Relaxed structures from a DFT study of interstitial N in ZnS (F-43m)

They can include metastable forms and reference structures, such as a clean host or a free molecule. Learned potentials proposed many of the starting structures, and made any amorphous part.

A periodic cell (NS27Zn27, charge +2, atomic moments summing to 0.7 μB), relaxed in r2SCAN with forces of up to 0.26 eV/Å left:
55
Lattice="-8.0852 0 8.0852 0 8.0852 8.0852 -8.0852 8.0852 0" pbc="T T T"
Zn -2.528 2.592 0.197
Zn -5.483 5.547 0.194
Zn -2.641 0.068 2.579
Zn -5.39 2.697 2.728
Zn -2.698 5.388 2.819
Zn -5.398 8.171 2.805
Zn -7.998 10.778 2.799
S -4.064 4.016 4.093
S -6.73 6.705 4.064
S -9.458 9.432 4.059
Zn -7.81 8.353 5.148
Zn -5.375 5.385 5.44
Zn -10.786 10.793 5.434
N -10.908 5.164 6.32
S -6.771 4.03 6.731
S -4.023 6.742 6.733
S -12.142 9.398 6.726
S -6.653 9.511 6.736
S -9.423 12.138 6.729
S -9.845 6.323 6.934
Zn -8.045 0.039 8.084
Zn -5.411 2.68 8.063
Zn -2.685 5.397 8.07
Zn -5.371 8.066 8.054
Zn -8.111 10.793 8.056
Zn -8.094 5.231 8.188
Zn -10.959 8.068 8.177
S -6.825 6.76 9.329
S -9.424 9.337 9.323
S -4.079 9.45 9.409
S -12.138 12.117 9.378
S -6.714 12.08 9.406
S -9.402 14.838 9.389
S -14.804 9.445 9.477
S -9.407 4.006 9.611
S -12.163 6.758 9.615
Zn -5.486 5.384 10.617
Zn -10.792 10.689 10.615
Zn -8.015 13.51 10.67
Zn -8.106 8.079 10.774
S -9.307 11.995 11.855
S -12.276 14.977 11.852
S -6.76 9.421 12.108
S -9.412 6.758 12.167
S -12.07 9.506 12.176
S -14.746 12.185 12.174
Zn -10.845 13.444 12.492
Zn -10.758 8.106 13.501
Zn -5.418 8.107 13.468
Zn -8.081 10.778 13.464
Zn -13.371 10.89 13.502
Zn -16.155 13.502 13.501
S -9.413 9.463 14.838
S -14.788 14.833 14.841
S -12.003 12.243 15.192

A periodic cell (NS27Zn27, atomic moments summing to 0.7 μB), relaxed in r2SCAN with forces of up to 0.11 eV/Å left:
55
Lattice="-8.0852 0 8.0852 0 8.0852 8.0852 -8.0852 8.0852 0" pbc="T T T"
Zn -5.426 7.976 2.624
Zn -5.36 2.683 2.693
Zn -10.741 8.083 2.697
S -4.012 4.028 4.04
S -6.758 6.699 4.044
S -9.38 9.446 4.025
Zn -5.352 5.431 5.337
Zn -10.744 5.356 5.389
Zn -13.454 8.088 5.392
Zn -8.054 8.086 5.387
Zn -5.346 10.736 5.39
Zn -10.765 10.759 5.383
Zn -8.06 2.627 5.452
S -6.725 4.129 6.66
S -9.423 6.747 6.719
S -4.019 6.722 6.726
S -6.71 9.412 6.744
S -9.419 12.105 6.726
S -12.126 9.443 6.762
Zn -5.227 2.936 7.974
Zn -10.683 2.622 8.087
Zn -8.075 5.424 8.077
Zn -10.761 8.087 8.084
Zn -5.351 8.079 8.084
Zn -8.063 10.775 8.079
Zn -10.758 13.471 8.062
Zn -8.028 15.864 8.115
S -15.129 10.143 9.105
S -9.482 4.121 9.423
S -12.094 6.696 9.386
S -6.703 6.73 9.434
N -14.825 8.546 9.396
S -9.403 9.413 9.429
S -4.004 9.41 9.442
S -6.709 12.098 9.431
S -12.05 12.167 9.475
S -9.46 14.716 9.489
Zn -10.796 5.429 10.789
Zn -8.061 8.075 10.783
Zn -10.763 10.736 10.787
Zn -8.08 13.397 10.817
Zn -13.436 13.509 10.797
Zn -8.166 2.939 10.928
S -9.419 6.729 12.129
S -12.175 9.377 12.054
S -6.708 9.414 12.13
S -9.413 12.038 12.167
S -14.75 12.166 12.19
S -12.076 14.829 12.155
Zn -10.783 8.098 13.454
Zn -16.168 13.475 13.475
S -12.048 12.04 14.816
S -14.735 14.718 14.768
S -9.366 9.291 14.858
Zn -13.405 13.397 16.144

A periodic cell (NS27Zn27, charge -1), relaxed in r2SCAN with forces of up to 0.10 eV/Å left:
55
Lattice="-8.0852 0 8.0852 0 8.0852 8.0852 -8.0852 8.0852 0" pbc="T T T"
Zn -2.663 0.044 2.671
Zn -5.396 2.69 2.706
Zn -2.667 5.179 2.748
Zn -7.952 5.487 2.684
S -6.649 6.898 3.98
S -9.408 9.449 4.043
S -4.05 3.925 4.144
Zn -5.383 5.471 5.29
Zn -5.387 0.029 5.383
Zn -8.068 2.753 5.365
Zn -10.746 5.461 5.373
Zn -8.059 8.074 5.375
Zn -10.751 10.744 5.439
S -6.728 4.129 6.688
S -4.027 6.772 6.706
S -12.149 9.464 6.711
S -6.733 9.466 6.716
S -9.417 12.159 6.719
S -9.462 6.811 6.769
Zn -10.755 2.722 8.042
Zn -5.391 2.76 8.026
Zn -5.377 8.134 8.05
Zn -5.447 13.353 7.998
Zn -8.051 0.029 8.064
Zn -8.084 5.447 8.052
Zn -2.676 5.439 8.061
Zn -10.805 8.185 8.136
Zn -8.092 10.795 8.066
S -9.373 4.025 9.387
S -6.73 6.78 9.408
S -14.866 9.545 9.373
S -9.384 9.532 9.441
S -4.02 9.461 9.408
S -6.779 12.052 9.435
S -12.113 12.169 9.409
S -9.395 14.85 9.418
N -11.933 7.694 9.547
S -12.446 6.116 9.736
Zn -13.284 8.473 10.643
Zn -5.382 5.436 10.748
Zn -8.133 8.107 10.745
Zn -8.08 2.727 10.781
Zn -10.714 10.876 10.783
S -9.482 6.712 12.069
S -6.765 9.416 12.121
S -14.819 12.175 12.111
S -9.362 12.238 12.114
S -12.115 14.86 12.1
S -12.059 9.613 12.21
Zn -8.103 5.446 13.436
Zn -10.777 8.12 13.421
Zn -13.489 10.856 13.489
S -9.4 9.442 14.784
S -12.079 12.145 14.766
S -14.807 14.816 14.808

A periodic cell (NS27Zn27, charge -1), relaxed in r2SCAN with forces of up to 0.17 eV/Å left:
55
Lattice="-8.0852 0 8.0852 0 8.0852 8.0852 -8.0852 8.0852 0" pbc="T T T"
Zn -5.352 2.722 2.697
Zn -8.07 5.418 2.724
Zn -10.73 8.133 2.701
Zn -5.408 8.102 2.736
S -3.955 4.055 4
S -6.68 6.724 4.023
S -9.358 9.397 4.09
Zn -5.335 5.391 5.347
Zn -5.391 0.046 5.362
Zn -8.074 2.742 5.397
Zn -10.729 10.789 5.365
Zn -5.412 10.758 5.384
Zn -7.999 8.031 5.45
S -6.612 3.98 6.694
S -4.023 6.748 6.742
N -8.476 6.771 6.741
S -12.154 9.504 6.7
S -9.412 12.143 6.737
S -6.678 9.462 6.763
S -10.085 6.445 7.075
Zn -7.75 5.521 7.981
Zn -8.058 0.038 8.081
Zn -10.716 2.802 8.086
Zn -2.672 5.418 8.089
Zn -5.341 8.143 8.111
Zn -10.978 8.172 8.147
Zn -13.443 10.794 8.111
Zn -8.073 10.767 8.069
Zn -5.417 13.462 8.104
S -9.288 4.098 9.381
S -14.8 9.446 9.444
S -9.454 9.423 9.404
S -3.963 9.488 9.438
S -12.085 12.134 9.446
S -9.4 14.843 9.433
S -12.233 6.732 9.507
S -6.613 6.8 9.531
S -6.764 12.109 9.459
Zn -10.714 5.406 10.673
Zn -8.094 2.712 10.778
Zn -8.094 8.099 10.757
Zn -10.729 10.797 10.793
Zn -13.435 13.473 10.803
S -9.428 6.743 12.117
S -12.102 9.449 12.125
S -6.753 9.467 12.101
S -14.807 12.134 12.129
S -12.134 14.879 12.082
S -9.446 12.176 12.166
Zn -10.962 13.434 13.435
Zn -8.066 5.415 13.467
Zn -10.767 8.105 13.478
S -9.415 9.458 14.821
S -12.228 12.052 14.841
S -14.8 14.844 14.816

A periodic cell (NS27Zn27, charge -2, atomic moments summing to 0.8 μB), relaxed in r2SCAN with forces of up to 0.11 eV/Å left:
55
Lattice="-8.0852 0 8.0852 0 8.0852 8.0852 -8.0852 8.0852 0" pbc="T T T"
Zn -8.014 5.335 2.683
Zn -2.701 5.348 2.684
Zn -8.102 10.747 2.749
S -4.043 3.964 4.008
S -6.741 6.726 4.021
S -9.485 9.336 3.985
Zn -5.401 5.339 5.293
Zn -8.093 8.118 5.38
Zn -10.718 10.748 5.371
Zn -5.481 10.749 5.386
Zn -8.1 13.402 5.374
Zn -10.788 5.334 5.458
Zn -13.505 8.108 5.468
S -4.032 6.706 6.445
S -6.749 4.041 6.725
S -9.449 6.724 6.732
S -6.698 9.333 6.775
S -12.13 9.45 6.75
S -9.474 12.14 6.756
Zn -8.086 10.75 7.993
Zn -5.39 2.712 8.081
Zn -8.178 5.339 8.073
Zn -16.093 8.108 8.053
Zn -10.789 8.085 8.078
Zn -2.718 10.711 8.082
Zn -5.397 13.434 8.072
Zn -2.83 5.648 8.211
Zn -5.24 7.739 8.228
S -9.466 3.961 9.426
S -12.136 6.706 9.423
S -7.029 6.712 9.439
N -4.044 6.664 9.431
S -4.05 9.444 9.426
S -14.806 9.45 9.425
S -9.462 9.455 9.416
S -12.141 12.035 9.42
S -6.724 12.049 9.412
S -9.152 14.802 9.403
Zn -5.272 5.658 10.649
Zn -10.93 15.836 10.626
Zn -13.478 8.088 10.77
Zn -8.183 8.104 10.782
Zn -5.391 10.716 10.756
Zn -10.801 10.8 10.758
S -9.445 6.696 12.115
S -6.764 9.401 12.132
S -12.141 9.456 12.098
S -14.805 12.138 12.083
S -9.436 12.119 12.12
S -12.153 14.805 12.408
Zn -10.777 8.103 13.381
Zn -8.09 10.783 13.465
S -9.424 9.403 14.792
S -12.143 12.045 14.833
S -14.833 14.775 14.812

A periodic cell (NS27Zn27, charge -1), relaxed in r2SCAN with forces of up to 0.19 eV/Å left:
55
Lattice="-8.0852 0 8.0852 0 8.0852 8.0852 -8.0852 8.0852 0" pbc="T T T"
Zn -5.45 7.929 2.636
Zn -2.694 0.043 2.693
Zn -5.386 2.736 2.679
S -4.032 4.067 4.036
S -9.412 9.461 4.041
S -6.807 6.649 4.06
Zn -5.387 0.044 5.384
Zn -2.677 2.735 5.387
Zn -5.409 5.382 5.412
Zn -10.731 5.476 5.412
Zn -2.646 7.919 5.45
Zn -7.979 8.175 5.386
S -9.376 6.841 6.74
S -12.124 9.472 6.735
S -6.678 9.594 6.682
S -9.422 12.153 6.745
S -6.76 4.023 6.761
S -4.057 6.641 6.821
Zn -5.388 8.171 7.983
Zn -8.092 0.065 8.087
Zn -8.079 5.442 8.078
Zn -13.496 5.455 8.107
Zn -10.752 8.156 8.087
Zn -13.462 10.812 8.118
Zn -8.084 10.778 8.085
Zn -10.761 13.472 8.123
S -9.409 4.046 9.411
S -12.084 6.74 9.388
S -6.739 6.838 9.382
S -4.039 9.462 9.414
S -12.147 12.2 9.409
S -6.741 12.152 9.425
S -9.427 14.859 9.433
S -14.798 9.427 9.461
S -9.479 9.513 9.483
Zn -5.408 5.47 10.729
Zn -10.762 5.408 10.76
Zn -8.087 8.155 10.754
Zn -16.142 10.814 10.788
Zn -10.837 10.905 10.85
Zn -8.111 13.477 10.767
S -9.386 6.738 12.087
S -6.735 9.475 12.127
N -12.096 10.416 12.143
S -14.898 12.276 12.081
S -12.125 14.857 12.126
S -9.403 12.213 12.151
S -12.447 8.813 12.443
Zn -13.359 11.149 13.366
Zn -8.103 5.449 13.492
Zn -8.124 10.813 13.463
S -9.467 9.423 14.795
S -14.829 14.874 14.828
S -12.081 12.285 14.905
Zn -10.79 10.815 16.138

A periodic cell (NS27Zn27, charge +2, atomic moments summing to 0.7 μB), relaxed in r2SCAN with forces of up to 0.21 eV/Å left:
55
Lattice="-8.0852 0 8.0852 0 8.0852 8.0852 -8.0852 8.0852 0" pbc="T T T"
Zn -2.723 2.831 0.159
Zn -5.361 2.672 2.723
Zn -0.159 2.848 2.747
Zn -5.379 8.021 2.705
S -4.047 4.068 4.04
S -6.784 6.758 3.996
S -9.442 9.426 4.011
Zn -5.346 5.499 5.331
Zn -2.784 7.959 5.3
Zn -8.12 13.331 5.315
Zn -2.728 2.676 5.357
Zn -7.928 2.831 5.361
Zn -10.776 5.398 5.394
Zn -8.102 8.11 5.387
Zn -5.41 10.748 5.411
S -6.7 4.213 6.705
S -9.457 6.771 6.715
S -12.161 9.426 6.727
S -6.741 9.412 6.738
S -9.449 12.059 6.722
S -4.012 6.75 6.782
Zn -5.336 2.848 7.928
N -8.046 0.918 8.123
Zn -8.085 5.51 8.083
Zn -10.785 8.112 8.069
Zn -5.393 8.114 8.101
Zn -8.085 10.751 8.085
Zn -10.857 13.331 8.052
Zn -5.307 13.323 8.113
Zn -8.072 15.168 8.098
S -15.055 9.738 9.197
S -12.173 6.757 9.386
S -9.431 9.412 9.429
S -4.007 9.422 9.441
S -6.721 12.06 9.448
S -9.464 4.215 9.468
S -6.715 6.768 9.457
S -12.169 12.065 9.466
S -9.57 14.539 9.568
Zn -5.392 5.405 10.779
Zn -10.841 5.497 10.825
Zn -8.069 8.115 10.778
Zn -10.759 10.747 10.761
Zn -10.79 16.156 10.791
Zn -8.057 13.325 10.862
S -12.143 9.419 12.112
S -14.792 12.064 12.085
S -12.123 14.802 12.131
S -9.388 6.749 12.157
S -6.729 9.423 12.163
S -9.46 12.05 12.183
Zn -13.466 16.155 13.465
S -14.687 14.537 14.688
S -12.07 12.049 14.797
S -9.135 9.706 15.123

A periodic cell (NS64Zn64, charge -1), relaxed in r2SCAN with forces of up to 0.16 eV/Å left:
129
Lattice="-10.7802 0 10.7802 0 10.7802 10.7802 -10.7802 10.7802 0" pbc="T T T"
Zn -2.702 2.703 0.004
Zn -2.703 5.389 2.686
Zn -13.419 10.791 2.666
S -4.041 4.044 4.04
S -6.737 6.736 4.042
S -9.43 9.428 4.041
S -12.107 12.144 4.04
Zn -5.216 0.127 5.325
Zn -8.091 2.688 5.403
Zn -2.659 2.732 5.386
Zn -0.054 5.337 5.381
Zn -5.39 5.388 5.392
Zn -13.445 8.072 5.372
Zn -8.084 8.085 5.391
Zn -2.692 8.085 5.393
Zn -10.778 10.784 5.391
S -6.737 4.042 6.741
S -9.431 6.735 6.74
S -4.047 6.734 6.742
S -12.117 9.434 6.743
S -6.735 9.43 6.74
S -9.427 12.129 6.744
S -14.739 12.212 6.765
S -12.143 14.812 6.772
Zn -10.788 2.696 8.092
Zn -13.399 5.337 8.1
Zn -8.085 5.389 8.09
Zn -15.918 8.039 8.134
Zn -10.777 8.088 8.093
Zn -5.391 8.084 8.093
Zn -13.46 10.793 8.095
Zn -8.081 10.782 8.09
Zn -16.195 13.451 8.098
Zn -10.758 13.493 8.103
Zn -13.504 16.154 8.109
Zn -10.813 18.847 8.119
S -9.427 4.033 9.436
S -6.74 6.737 9.443
S -9.425 9.435 9.443
S -4.047 9.434 9.441
S -17.565 12.047 9.356
S -12.102 12.142 9.448
S -6.732 12.13 9.438
S -9.412 14.84 9.445
S -12.1 6.726 9.453
S -14.729 9.458 9.517
S -14.857 14.811 9.455
S -12.182 17.498 9.468
Zn -18.847 13.431 10.74
Zn -10.75 5.386 10.794
Zn -13.428 8.076 10.821
Zn -8.076 8.095 10.801
Zn -16.195 10.787 10.754
Zn -10.766 10.793 10.794
Zn -5.386 10.785 10.794
Zn -0.04 10.78 10.811
Zn -13.479 13.476 10.782
Zn -8.081 13.485 10.783
Zn -16.185 16.168 10.813
Zn -10.783 16.175 10.783
Zn -13.515 18.854 10.817
S -12.122 4.042 12.128
S -14.823 6.736 12.124
S -9.424 6.736 12.139
S -17.522 9.432 12.123
S -6.729 9.438 12.148
S -12.126 9.453 12.136
S -20.214 12.125 12.123
S -14.849 12.134 12.117
S -9.419 12.141 12.136
S -4.034 12.133 12.135
S -17.548 14.808 12.127
S -12.136 14.825 12.13
S -6.72 14.836 12.113
S -9.402 17.514 12.105
S -12.128 20.19 12.132
S -14.869 17.523 12.173
Zn -16.173 8.089 13.469
Zn -10.805 8.078 13.458
Zn -18.867 10.782 13.472
Zn -13.496 10.793 13.464
Zn -8.081 10.78 13.492
Zn -21.543 13.48 13.47
Zn -16.179 13.487 13.474
Zn -10.787 13.478 13.475
Zn -5.396 13.481 13.471
Zn -18.84 16.199 13.512
Zn -13.486 16.173 13.479
Zn -8.079 16.168 13.464
Zn -10.754 18.848 13.453
Zn -16.209 18.881 13.579
S -12.143 6.727 14.814
S -14.826 9.43 14.822
S -9.524 9.471 14.75
S -17.523 12.13 14.826
S -6.722 12.134 14.834
S -12.168 12.152 14.809
S -20.215 14.821 14.821
S -14.859 14.849 14.826
S -9.418 14.817 14.81
S -12.094 17.5 14.804
S -14.712 20.222 14.762
S -17.617 17.583 14.908
Zn -16.172 10.783 16.169
Zn -10.803 10.809 16.156
Zn -18.865 13.489 16.176
Zn -13.506 13.501 16.159
Zn -16.201 16.243 16.185
Zn -10.764 16.157 16.161
Zn -8.379 8.154 16.28
S -16.844 19.977 17.247
S -12.132 9.433 17.518
S -14.829 12.129 17.52
S -9.493 12.176 17.499
S -17.518 14.835 17.524
S -12.102 14.797 17.5
S -14.68 17.416 17.509
S -20.36 17.41 17.557
N -18.469 20.054 17.666
Zn -8.226 10.683 18.791
Zn -13.473 10.781 18.866
Zn -16.17 13.488 18.866
Zn -18.862 16.217 18.853
S -12.142 12.136 20.224
S -14.817 14.827 20.216
S -17.477 17.57 20.162
S -20.322 20.2 20.283
Zn -16.183 16.204 21.525
Zn -18.86 18.894 21.504

A periodic cell (NS64Zn64, charge +1, atomic moments summing to 1.4 μB), relaxed in r2SCAN with forces of up to 0.16 eV/Å left:
129
Lattice="-10.7802 0 10.7802 0 10.7802 10.7802 -10.7802 10.7802 0" pbc="T T T"
Zn -2.674 2.688 0.024
Zn -5.392 5.397 0.033
Zn -8.096 8.117 0.029
Zn -5.385 2.693 2.699
Zn -0.026 2.688 2.672
Zn -8.088 5.393 2.701
Zn -2.695 5.388 2.696
Zn -5.389 8.079 2.694
Zn -8.104 10.731 2.652
S -4.038 4.041 4.039
S -6.733 6.734 4.04
S -9.439 9.411 4.031
S -12.126 12.119 4.04
Zn -8.341 13.185 5.139
Zn -5.385 0.01 5.385
Zn -8.084 2.696 5.392
Zn -2.698 2.693 5.386
Zn -10.774 5.394 5.388
Zn -5.39 5.386 5.39
Zn -0.031 5.396 5.393
Zn -13.448 8.111 5.376
Zn -8.091 8.068 5.385
Zn -2.693 8.079 5.389
Zn -10.829 10.713 5.367
Zn -5.388 10.724 5.388
S -6.738 4.042 6.738
S -9.435 6.735 6.742
S -4.04 6.734 6.733
S -6.738 9.411 6.738
S -14.819 12.131 6.735
S -12.13 14.823 6.734
S -12.137 9.425 6.755
S -9.493 12.043 6.753
Zn -8.09 0.009 8.089
Zn -10.777 2.694 8.09
Zn -5.393 2.696 8.083
Zn -13.45 5.397 8.083
Zn -8.085 5.386 8.085
Zn -2.701 5.393 8.087
Zn -10.784 8.076 8.088
Zn -5.385 8.068 8.09
Zn -0.028 8.114 8.097
Zn -16.142 8.16 8.101
Zn -8.09 10.72 8.091
Zn -2.652 10.731 8.104
Zn -13.46 10.813 8.09
Zn -10.775 13.508 8.083
Zn -5.145 13.185 8.338
S -9.437 4.042 9.438
S -12.129 6.735 9.445
S -6.742 6.735 9.435
S -9.446 9.418 9.447
S -4.03 9.409 9.44
S -17.521 12.131 9.436
S -12.109 12.158 9.434
S -14.824 14.82 9.431
S -9.358 14.866 9.361
S -12.118 17.509 9.427
S -14.799 9.476 9.455
S -6.753 12.042 9.496
Zn -8.09 2.694 10.776
Zn -10.781 5.388 10.78
Zn -5.387 5.394 10.773
Zn -13.47 8.098 10.786
Zn -8.087 8.077 10.783
Zn -5.365 10.712 10.83
Zn -16.165 10.812 10.793
Zn -10.783 10.794 10.782
Zn -13.473 13.489 10.783
Zn -8.082 13.506 10.778
Zn -10.761 16.16 10.762
Zn -13.464 18.843 10.787
Zn -10.784 21.554 10.784
S -12.129 4.042 12.128
S -14.812 6.737 12.13
S -9.444 6.736 12.129
S -17.5 9.433 12.125
S -12.129 9.448 12.129
S -6.754 9.424 12.139
S -20.218 12.122 12.128
S -4.04 12.119 12.127
S -14.823 12.156 12.147
S -9.434 12.155 12.11
S -17.523 14.826 12.123
S -12.127 14.836 12.128
S -6.733 14.823 12.132
S -14.825 17.509 12.134
S -9.426 17.51 12.119
S -12.128 20.202 12.128
Zn -8.083 5.398 13.447
Zn -10.787 8.099 13.469
Zn -5.375 8.108 13.45
Zn -13.475 10.795 13.474
Zn -8.091 10.812 13.461
Zn -16.175 13.51 13.475
Zn -10.783 13.489 13.473
Zn -13.494 16.16 13.494
Zn -10.787 18.843 13.465
Zn -13.472 21.555 13.472
S -12.128 6.738 14.813
S -14.812 9.422 14.812
S -9.455 9.474 14.8
S -17.5 12.06 14.775
S -6.735 12.131 14.819
S -12.146 12.156 14.823
S -20.227 14.831 14.81
S -9.431 14.82 14.825
S -12.134 17.509 14.826
S -17.558 17.581 14.776
S -14.82 20.213 14.82
S -14.895 14.86 14.895
Zn -8.102 8.158 16.143
Zn -16.137 16.415 16.14
Zn -10.794 10.811 16.164
Zn -13.475 13.509 16.174
S -12.123 9.432 17.502
S -14.774 12.06 17.501
S -9.437 12.131 17.521
S -12.124 14.825 17.524
N -17.492 15.696 17.509
S -20.257 17.587 17.47
S -17.518 20.226 17.517
S -17.621 14.136 17.615
S -14.773 17.585 17.558
Zn -18.891 16.444 18.897
S -12.128 12.123 20.218
S -14.814 14.83 20.226
S -20.215 20.212 20.215
S -17.468 17.591 20.261

A periodic cell (NS64Zn64, atomic moments summing to 0.7 μB), relaxed in r2SCAN with forces of up to 0.12 eV/Å left:
129
Lattice="-10.7802 0 10.7802 0 10.7802 10.7802 -10.7802 10.7802 0" pbc="T T T"
Zn -2.647 0.013 2.652
Zn -8.081 5.392 2.693
Zn -10.762 8.075 2.685
Zn -8.084 10.776 2.694
S -4.048 4.047 4.031
S -6.735 6.738 4.041
S -9.431 9.429 4.043
S -12.112 12.133 4.034
Zn -5.143 0.201 5.292
Zn -8.084 2.699 5.392
Zn -2.653 2.741 5.365
Zn -0.044 5.349 5.37
Zn -10.768 5.385 5.383
Zn -5.392 5.392 5.39
Zn -13.437 8.079 5.373
Zn -8.083 8.086 5.39
Zn -2.701 8.084 5.39
Zn -10.775 10.782 5.389
Zn -5.396 10.778 5.39
Zn -8.086 13.476 5.392
S -6.74 4.041 6.736
S -9.431 6.736 6.735
S -4.049 6.734 6.742
S -12.118 9.431 6.739
S -6.741 9.431 6.741
S -9.43 12.125 6.741
S -14.729 12.218 6.778
S -12.136 14.818 6.763
Zn -10.785 2.698 8.087
Zn -5.414 2.691 8.093
Zn -13.417 5.339 8.097
Zn -8.085 5.394 8.086
Zn -2.727 5.375 8.103
Zn -10.772 8.087 8.088
Zn -5.397 8.084 8.09
Zn -13.441 10.788 8.095
Zn -8.085 10.78 8.089
Zn -2.702 10.777 8.085
Zn -10.77 13.475 8.093
Zn -5.393 13.474 8.084
Zn -8.083 16.16 8.085
Zn -10.841 18.839 8.129
Zn -15.937 7.968 8.173
S -9.424 4.035 9.429
S -12.111 6.732 9.437
S -6.742 6.737 9.44
S -9.43 9.433 9.439
S -4.053 9.431 9.439
S -17.553 12.052 9.354
S -6.736 12.123 9.435
S -9.426 14.819 9.448
S -14.767 9.451 9.473
S -12.109 12.133 9.454
S -14.853 14.809 9.455
S -12.184 17.492 9.477
Zn -18.851 13.439 10.743
Zn -10.764 5.386 10.782
Zn -13.439 8.082 10.801
Zn -8.083 8.09 10.787
Zn -2.745 8.075 10.817
Zn -16.196 10.781 10.765
Zn -10.76 10.789 10.794
Zn -5.396 10.777 10.787
Zn -0.017 10.778 10.786
Zn -13.482 13.472 10.785
Zn -8.083 13.469 10.783
Zn -2.703 13.478 10.78
Zn -16.185 16.171 10.806
Zn -10.788 16.162 10.788
S -12.127 4.043 12.122
S -14.83 6.744 12.112
S -9.43 6.736 12.128
S -17.521 9.428 12.119
S -12.125 9.448 12.13
S -6.736 9.428 12.145
S -20.204 12.116 12.115
S -14.847 12.123 12.113
S -9.417 12.129 12.146
S -4.046 12.13 12.128
S -17.536 14.801 12.12
S -12.139 14.818 12.136
S -6.737 14.832 12.114
S -9.419 17.507 12.115
S -12.121 20.191 12.119
S -14.873 17.522 12.18
Zn -10.767 2.691 13.457
Zn -13.487 5.396 13.456
Zn -16.173 8.088 13.471
Zn -10.796 8.081 13.455
Zn -13.498 10.784 13.464
Zn -8.071 10.772 13.486
Zn -16.178 13.475 13.474
Zn -10.784 13.476 13.474
Zn -5.399 13.487 13.46
Zn -18.861 16.171 13.484
Zn -13.49 16.169 13.479
Zn -16.22 18.874 13.559
S -12.141 6.734 14.811
S -14.83 9.43 14.821
S -9.496 9.461 14.784
S -17.523 12.123 14.824
S -12.166 12.145 14.803
S -6.718 12.126 14.836
S -20.218 14.81 14.818
S -14.858 14.839 14.824
S -9.422 14.818 14.812
S -12.107 17.503 14.806
S -14.735 20.22 14.77
S -17.618 17.548 14.88
Zn -10.825 10.801 16.149
Zn -8.371 8.065 16.239
Zn -13.506 13.49 16.158
Zn -16.21 16.211 16.165
S -16.823 19.949 17.154
S -12.134 9.427 17.519
S -14.83 12.125 17.515
S -9.482 12.159 17.481
S -17.518 14.823 17.519
S -12.111 14.8 17.497
S -14.717 17.432 17.497
S -20.332 17.42 17.58
N -18.414 20.145 17.568
Zn -8.227 10.742 18.818
S -12.138 12.128 20.212
S -14.828 14.823 20.212
S -17.504 17.55 20.169
S -20.275 20.184 20.245
Zn -16.184 16.187 21.539
Zn -18.868 18.875 21.548

A periodic cell (NS64Zn64, charge +2, atomic moments summing to 0.6 μB), relaxed in r2SCAN with forces of up to 0.16 eV/Å left:
129
Lattice="-10.7802 0 10.7802 0 10.7802 10.7802 -10.7802 10.7802 0" pbc="T T T"
Zn -8.079 8.076 0.001
Zn -10.779 8.076 2.702
S -4.001 3.987 3.994
N -6.761 5.87 4.02
S -9.479 9.507 4.03
S -12.139 12.139 4.026
S -6.626 7.422 4.153
Zn -5.39 0.001 5.391
Zn -5.346 5.138 5.435
Zn -13.478 8.096 5.395
Zn -2.7 8.08 5.386
Zn -10.822 10.844 5.41
Zn -13.459 13.465 5.398
Zn -8.323 8.381 5.641
S -9.44 6.738 6.748
S -4.11 6.711 6.67
S -12.126 9.441 6.739
S -14.824 12.129 6.737
S -9.445 12.162 6.745
S -12.137 14.841 6.729
S -6.787 3.988 6.779
S -6.723 9.528 6.798
Zn -10.782 2.694 8.087
Zn -13.476 5.395 8.084
Zn -8.083 5.402 8.112
Zn -2.717 5.416 8.062
Zn -16.165 8.096 8.083
Zn -10.804 8.097 8.105
Zn -5.393 8.08 8.081
Zn -0.003 8.088 8.088
Zn -13.472 10.793 8.087
Zn -8.113 10.856 8.13
Zn -16.162 13.466 8.101
Zn -10.793 13.516 8.094
S -9.441 4.045 9.43
S -12.126 6.732 9.434
S -6.739 6.748 9.433
S -14.821 9.442 9.434
S -9.438 9.443 9.43
S -4.039 9.418 9.421
S -17.534 12.139 9.422
S -12.13 12.145 9.43
S -6.718 12.142 9.444
S -14.831 14.841 9.423
S -9.43 14.841 9.442
S -12.13 17.51 9.431
Zn -16.15 10.843 10.738
Zn -13.474 2.694 10.778
Zn -8.091 2.71 10.776
Zn -10.777 5.394 10.784
Zn -5.393 5.402 10.783
Zn -13.454 8.097 10.755
Zn -8.091 8.099 10.78
Zn -2.692 8.088 10.778
Zn -10.786 10.795 10.775
Zn -5.385 10.767 10.774
Zn -0.002 10.781 10.778
Zn -13.466 13.516 10.768
Zn -8.095 13.466 10.761
Zn -10.76 16.2 10.801
S -12.131 4.045 12.119
S -14.811 6.738 12.119
S -9.436 6.745 12.124
S -12.13 9.443 12.123
S -6.738 9.432 12.127
S -17.53 9.507 12.082
S -20.225 12.142 12.116
S -9.433 12.129 12.127
S -4.025 12.097 12.112
S -14.816 12.162 12.115
S -17.524 14.831 12.122
S -12.119 14.842 12.131
S -6.702 14.77 12.084
S -14.822 17.523 12.127
S -12.113 20.197 12.128
S -9.365 17.498 12.195
Zn -15.919 8.38 13.237
Zn -13.429 10.857 13.446
Zn -8.125 15.953 13.435
Zn -10.784 2.71 13.47
Zn -13.449 5.402 13.478
Zn -8.088 5.403 13.473
Zn -10.78 8.099 13.47
Zn -5.392 8.09 13.476
Zn -18.867 10.841 13.474
Zn -8.087 10.783 13.474
Zn -5.379 13.43 13.451
Zn -16.166 13.506 13.469
Zn -10.799 13.466 13.465
Zn -13.479 16.18 13.476
Zn -13.468 21.547 13.471
S -12.128 6.748 14.821
S -9.434 9.432 14.823
S -14.762 9.528 14.836
S -12.116 12.141 14.842
S -6.738 12.123 14.823
S -17.518 12.159 14.822
S -20.219 14.831 14.817
S -14.817 14.829 14.829
S -17.518 17.518 14.822
S -12.13 17.524 14.827
S -14.822 20.212 14.823
S -9.476 14.77 14.858
Zn -10.777 5.402 16.168
Zn -8.084 8.091 16.169
Zn -10.787 10.767 16.175
Zn -16.165 10.856 16.174
Zn -8.109 13.43 16.181
Zn -18.872 13.506 16.174
Zn -13.468 13.496 16.179
Zn -16.169 16.181 16.171
Zn -10.799 16.18 16.164
S -12.141 9.418 17.52
S -14.805 12.148 17.535
S -9.449 12.098 17.535
S -17.512 14.829 17.524
S -12.119 14.831 17.528
S -20.213 17.523 17.519
S -14.82 17.52 17.521
S -17.518 20.212 17.52
Zn -13.47 10.783 18.87
Zn -16.162 13.495 18.873
Zn -18.865 16.18 18.862
Zn -18.87 21.548 18.873
S -12.126 12.123 20.216
S -14.812 14.831 20.221
S -17.514 17.524 20.21
S -20.213 20.197 20.227
Zn -16.177 16.18 21.541
